{"formula": "P4Se4Br3Cl", "sg": "Cm", "xc": "HISS", "calculated band gap [eV]": 1.6}
{"formula": "Li2WO4", "sg": "Fd-3m", "xc": "HSE06+BSE", "binding energy of the lowest direct exciton [eV]": 2.028, "energy of the lowest bright exciton [eV]": 4.381, "refractive index at 589 nm with excitons": 1.922, "measured": "Li2WO4 (R-3): refractive index 1.658 (powder, at 589 nm, in the basal plane, grain immersion)"}
{"formula": "PdIrHf2", "sg": "I4/mmm", "xc": "DFT-r2SCAN", "formation energy [eV/atom]": -0.8}
{"formula": "AgAl7", "sg": "Fm-3m", "xc": "DFT (LDA)", "density of states within about 0.2 eV of the Fermi level [states/eV per atom]": 0.298}
{"formula": "PbRu2Cr", "sg": "R-3m", "case": "on the lattice of CrRu2Sn", "xc": "WC", "net magnetic moment [μB/atom]": 0.0}
{"formula": "zincblende HgS", "case": "+2% biaxial strain in the (001) plane", "xc": "Stillinger-Weber (force field)", "volume [Å³/atom]": 26, "measured": "unstrained HgS (F-43m): volume 25.05 Å³/atom (diffraction)"}
{"formula": "RhIr6Ti", "sg": "Fm-3m", "xc": "DFT-PBEsol", "remark": "without LO-TO splitting", "highest zone-center phonon frequency [cm-1]": 219}
{"formula": "AlGa2BSb4", "sg": "P3m1", "case": "+2% biaxial strain in the (0001) plane", "xc": "DFT-HSE06", "calculated band gap [eV]": 0.0}